Simulation summary

1. MoSeTe (space group Cm, monoclinic), isolated sheet, number of layers: 2: r2SCAN+rVV10 (remark: doubtful) E_vac − E_CBM 3.50 eV
2. MgHf2N3I (space group P4/mmm, tetragonal), (110) surface, thickness t = 4.5 Å: DFT (PBE) E_vac − E_CBM 3.55 eV
3. Sb2Se3, sheet: optB88-vdW E_vac − E_CBM 5.07 eV
4. CrSBr (space group Pmmn), sheet, 2 layers: rVV10 E_vac − E_CBM 5.46 eV
5. CuTe2Cl (space group P21/c), sheet, 1 layer: PBE+D4 E_vac − E_CBM 4.14 eV
6. PbSnO2 (space group P21/m), sheet, 2 layers: HSE06@PBE E_vac − E_CBM 2.70 eV
7. Cd2ZnSSe2 (space group I-4m2, tetragonal), (100) surface, thickness t = 4.2 Å: DFT-LDA E_vac − E_CBM 3.88 eV
8. lead monosulfide, isolated sheet: DFT (PBE) E_vac − E_CBM 2.84 eV
9. wurtzite cadmium(II) telluride (space group P63mc, hexagonal), (10-10) surface, thickness t = 12.1 Å: r2SCAN meta-GGA E_vac − E_CBM 3.87 eV; vs observed: CdTe (F-43m): electron affinity = 4.28 eV
10. aluminium monoxycarbide (space group P-6m2, hexagonal), (11-20) surface, thickness t = 6.9 Å: r2SCAN+rVV10 E_vac − E_CBM 2.80 eV
11. Mo2SSe3 (space group P2/m), sheet, 1 layer: DFT (PBE) (remark: doubtful) E_vac − E_CBM 3.61 eV
12. In2GaAlSb4 (space group P3m1, trigonal), (11-20) surface, thickness t = 6.7 Å: DFT-LDA E_vac − E_CBM 4.46 eV
13. HfSSe (space group P21/m, monoclinic), isolated sheet, number of layers: 2: r2SCAN+D3(BJ) E_vac − E_CBM 5.02 eV
14. TiGeO4 (space group Cmmm, orthorhombic), (100) surface, thickness t = 9.6 Å: r2SCAN+rVV10 E_vac − E_CBM 6.27 eV
15. hafnium germanate (space group Cmmm, orthorhombic), (100) surface, thickness t = 6.5 Å: DFT (PBE) E_vac − E_CBM 6.24 eV
16. GeSSe (space group P2/m, monoclinic), isolated sheet, 1 layer thick: r2SCAN meta-GGA E_vac − E_CBM 5.83 eV
17. arsenious sulfide (space group P21/c, monoclinic), isolated sheet, 1 layer thick: DFT-LDA E_vac − E_CBM 4.08 eV
18. InGaSe2 (space group P63mc, hexagonal), isolated sheet, 1 layer thick: HSE06@PBE (remark: doubtful) E_vac − E_CBM 3.96 eV
19. GaAl4As5 (space group Imm2, orthorhombic), (100) surface, thickness t = 6.0 Å: DFT (PBEsol) E_vac − E_CBM 5.09 eV
20. WSeTe (space group P-3m1), sheet, 4 layers: DFT-LDA E_vac − E_CBM 3.72 eV
21. InAlP2 (space group P-4m2, tetragonal), (100) surface, thickness t = 6.0 Å: r2SCAN meta-GGA E_vac − E_CBM 4.79 eV
22. zinc-blende ZnS (space group F-43m, cubic), (110) surface, thickness t = 5.8 Å: DFT (PBE) E_vac − E_CBM 3.60 eV; vs observed: electron affinity = 3.8 eV ((110) face, photoemission ionisation energy minus band gap)
23. Zn2SO (space group P4/mmm, tetragonal), (110) surface, thickness t = 9.5 Å: HSE06 hybrid DFT E_vac − E_CBM 4.29 eV
24. elemental antimony, (0001) slab, about 11 Å thick, with bismuth in place of the outermost antimony: DFT (PBE) E_vac − E_CBM 3.95 eV